{"compound": "rock salt ScS", "space_group": "Fm3̄m", "system": "+3.6% uniaxial strain along [110]", "method": "PBEsol", "lowest zone-center optical phonon frequency (negative if imaginary) [cm^-1]": 307.7}
{"compound": "Sn₂Si₃Ge₅", "space_group": "R3m", "method": "AM05", "remark": "doubtful: it includes the strain energy of another functional's geometry", "heat of formation [eV/atom]": 0.08}
{"compound": "TiVGe₂Si₂", "space_group": "C2", "method": "HSEsol", "theoretical band gap [eV]": 0.00}
{"compound": "Sc4PdAg3", "space_group": "P4/mmm", "method": "PBEsol", "atomic volume [Å3/atom]": 18.9}
{"compound": "InAl₃Ga₂N₆", "space_group": "Cm", "system": "-1.5% biaxial strain in the (001) plane", "method": "r²SCAN", "static dielectric constant": 9.2}
{"compound": "Ge₃Si₃C₂", "space_group": "Cm", "method": "BLYP", "heat of formation [eV/atom]": 0.30}
{"compound": "Y₂Sc₂AlN₅", "space_group": "R3m", "method": "EV93", "remark": "doubtful", "direction-averaged optical dielectric constant": 10.30, "n_∞ (orientational average)": 3.210}
{"compound": "Na2TeCl4I2", "space_group": "I4/m", "method": "LAK", "remark": "doubtful: it includes the strain energy of another functional's geometry", "heat of formation [eV/atom]": -1.18}
{"compound": "Sc₂InGa₃N₆", "space_group": "Pm", "method": "PBEsol", "atomic volume [Å3/atom]": 10.5}
{"compound": "SrReF₆", "space_group": "R3̄", "method": "r²SCAN", "largest local spin magnetic moment μ_spin [μ_B]": 1.782}
{"compound": "BaBSe₃", "space_group": "P1", "method": "PBEsol", "heat of formation [eV/atom]": -0.87}
{"compound": "MgS", "space_group": "P6₃/mmc", "system": "on the lattice of MgSe", "method": "TASK", "theoretical band gap [eV]": 5.01}
{"compound": "La₅YAu₄In₂", "space_group": "I4mm", "system": "on the lattice of La5YAu4Ag2", "method": "HSE06", "theoretical band gap [eV]": 0.00}
{"compound": "NaCl-type GaN", "system": "+1% uniaxial strain along [001]", "method": "GFN1-xTB (tight binding)", "atomic volume [Å3/atom]": 11.0, "lab value": "unstrained GaN (P63mc): volume 11.52 Å³/atom (diffraction)"}
{"compound": "Pb₂Zn₂Se₃Te", "space_group": "C2", "method": "r²SCAN", "theoretical band gap [eV]": 1.05}
{"compound": "GdIr₂Ga₂", "space_group": "I4/mmm", "system": "-2% uniaxial strain along [001]", "method": "PET-OMat-S (machine-learned potential)", "atomic volume [Å3/atom]": 18.2}
{"compound": "Rb2ZnH4", "space_group": "I4/mmm", "method": "HSE06", "atomic volume [Å3/atom]": 16.5}
{"compound": "ScY₄N₅", "space_group": "I4/m", "method": "PET-MAD-S 1.6 (machine-learned potential)", "Voigt–Reuss–Hill shear modulus [GPa]": 124.0, "Hill-averaged Young's modulus [GPa]": 292.1, "elastic constant C11 [GPa]": 318.3, "elastic constant C12 [GPa]": 69.19, "elastic constant C13 [GPa]": 67.15, "elastic constant C33 [GPa]": 315.4}
{"compound": "CuAl₃P₂Te₂", "space_group": "P4̄m2", "method": "PBEsol", "incompressibility [GPa]": 71}
{"compound": "In2Ga2As3Sb", "space_group": "P3m1", "method": "GFN1-xTB (tight binding)", "atomic volume [Å3/atom]": 26.6}
{"compound": "Mg₆SeTe₅", "space_group": "R3", "method": "LDA", "heat of formation [eV/atom]": -0.87}
{"compound": "BeZn₂STe₂", "space_group": "P6₃mc", "system": "-1.5% biaxial strain in the (11-20) plane", "method": "PET-OMAD-S (machine-learned potential)", "total energy per atom referenced to zero strain [meV/atom]": 3.752, "mean biaxial stress (tension positive) [GPa]": -1.753}
{"compound": "Rh₃Sb", "space_group": "P6₃/mmc", "method": "r2SCAN+D3(BJ)+SOC", "mean density of states in a window of roughly ±0.2 eV centred on E_F [states/eV per atom]": 0.739}
{"compound": "GaAlB₂As₄", "space_group": "Amm2", "method": "PBEsol", "directional harmonic mean hole mass ⟨1/m_h*⟩⁻¹ [mₑ]": 0.187, "Voigt–Reuss–Hill shear modulus [GPa]": 64.13, "Hill-averaged Young's modulus [GPa]": 157.3, "Poisson's ratio ν_H in the Hill approximation": 0.227, "empirically predicted hardness H_V [GPa]": 9.683}